First-principles data

When PdP2O6 (Pmna) is measured, the volume is 13.41 Å³/atom (diffraction). According to DFT (r2SCAN), PdP2O6 (Pmna) has a volume of 13.6 Å³ per atom.
According to DFT (r2SCAN), YPt<sub>2</sub>Pb (P6<sub>3</sub>/mmc) has a density of 13.53 g/cm³, an energy above competing phases of 54 meV/atom, a cohesive energy of 5.44 eV/atom and a states at Fermi level of 0.48 per eV per atom.
At the DFT (r2SCAN) level, YZn<sub>2</sub> (Imma) shows a root-mean-square Fermi velocity of 4.95 10⁵ m/s and a ratio of the middle to the lowest plasma frequency of 1.0.
According to DFT (r2SCAN), Sr<sub>3</sub>(BO<sub>3</sub>)P (P6<sub>3</sub>/mmc) has a formation energy of -2.57 eV per atom.
According to r²SCAN+rVV10, for the best-conducting or the mean polarisation, NaCaCu<sub>2</sub>O<sub>4</sub> (Amm2) has a photon energy at which transitions between bands give an ε2 of 1 for the best-conducting or the mean polarisation of 0.31 eV and an energy of the lowest plasmon for the best-conducting or the mean polarisation of 2.11 eV.
According to DFT (r2SCAN), In3BS3 (P21/m) has a volume of 26.9 Å³ per atom.
According to DFT (r2SCAN), ScGa<sub>3</sub>O<sub>6</sub> (Pna2<sub>1</sub>) has a density of 5.41 g/cm³ and a cohesive energy of 5.47 eV/atom.
At the DFT (r2SCAN) level, ZrRhBi (F-43m) shows a magnetic moment of 0.00 μB per atom.
At the DD-RSH-CAM with spin-orbit coupling level, CaAlSnN3 (R3m) shows a calculated band gap of 3.35 eV.
According to r²SCAN, from the Fermi surface, Ca<sub>5</sub>La<sub>4</sub>Pd<sub>6</sub> (R3) has a mean plasma frequency of 1.36 eV.
At the DFT (r2SCAN) level, BaHf<sub>4</sub>Se<sub>8</sub> (R-3m) shows a magnetic moment of 0.00 μB per atom.
In the lab, AgAlS2 (chalcopyrite, I-42d) shows a band gap of 3.13 eV. According to hybrid DFT (HSE06), silver thioaluminate (AgAlS<sub>2</sub>) (P-4m2) has a calculated least direct gap of 2.74 eV.